Benchmark for C2H5CuINS (P31c)

Volume. Calculations give 14.2 Å³/atom with r²SCAN+rVV10. Measurements give 14.87 Å³/atom (296 K, diffraction).